Calculated properties

Rh3Si (space group I4/mcm, No. 140), point defect Al_Si, 1 out of 8
functional: DFT-HSE06
D(E) averaged from about 0.4 eV below to about 0.4 eV above EF: 0.574 states/eV per atom

ordered Sr0.25Ca0.75O (space group Pm-3m, No. 221), point defect Rb_Sr, 1 out of 8
functional: DSH
total magnetic moment per cell: 1 μB
maximum atom-resolved spin moment: 0.156 μB

Sr3Mg3CdLa (space group I4mm, No. 107)
functional: DFT-PBEsol
enthalpy of formation: -0.1 eV atom⁻¹

Th2S3-type titanium(III) oxide
functional: DFT-HSE06
computed largest eigenvalue gap in the neighborhood of the Fermi level: 0.859 eV
computed energy gap between occupied and unoccupied states: 0.859 eV
experiment: Ti2O3 (corundum, R-3c): band gap = 0.2 eV (optical conductivity)